rock salt BaO | HSE06@PBE | calculated band-gap energy 3.63 eV; vs expt.: band gap 4.2 eV (single crystal)
Hf$_{3}$O$_{8}$Sn (Pmm2), uniaxial strain ∥ [100]: -2% | mBJ | calculated band-gap energy 4.07 eV
ordered GaP$_{0.5}$Sb$_{0.5}$ (P$\bar{4}$m2), +1.5% (001) biaxial strain | PBEsol (remark: doubtful: the gap is so narrow that the bands may be crossed or inverted) | calculated band-gap energy 0.07 eV
α-BeI$_{2}$ (Ibam), uniaxial strain ∥ [001]: -0.8% | r2SCAN | calculated band-gap energy 4.21 eV
body-centered tetragonal OZn, +3% (001) biaxial strain | vdW-DF-cx | calculated band-gap energy 0.81 eV; vs expt.: unstrained OZn (phase not stated): band gap 3.35 eV (bulk, listed as optical band gap)
CuIn$_{2}$ (Amm2), P = 0.5 GPa | PBEsol | calculated band-gap energy 0.00 eV
BrClLiNa (R3m), uniaxial strain ∥ [0001]: -1.5% | HSE06@PBE | calculated band-gap energy 5.67 eV
La$_{2}$O$_{6}$PbTi (R32), P = 6 GPa | HSE06 | calculated band-gap energy 2.40 eV
Bi2FeAlO6 (R3) | HSE06 (remark: not the ground state) | calculated band-gap energy 3.17 eV
wurtzite TeZn, initialized in the wurtzite phase | PBEsol | calculated band-gap energy 1.28 eV; vs expt.: TeZn (P63mc): band gap 2.3 eV (nanostructure, micro-photoluminescence of single nanowires at room temperature)
Li4AsH (I41/a), -2.25% uniaxial strain along [001] | PW91 | calculated band-gap energy 0.95 eV
In2GaAs3 (P63mc), +1% biaxial strain in the (0001) plane, other dimensions held | PBEsol+D3(BJ) | calculated band-gap energy 0.00 eV
C$_{5}$Ta$_{4}$Zr (R$\bar{3}$m), -1.5% (0001) biaxial strain | PBEsol | calculated band-gap energy 0.00 eV
Ag$_{2}$P$_{2}$S$_{3}$Te$_{3}$ (Cm) | r2SCAN | calculated band-gap energy 0.42 eV
HfSnO4 (Pnc2) | PBE | calculated band-gap energy 3.09 eV
tetragonal O$_{3}$PbTi (P4mm), +3% [100] uniaxial strain, lateral dimensions fixed | WC | calculated band-gap energy 1.92 eV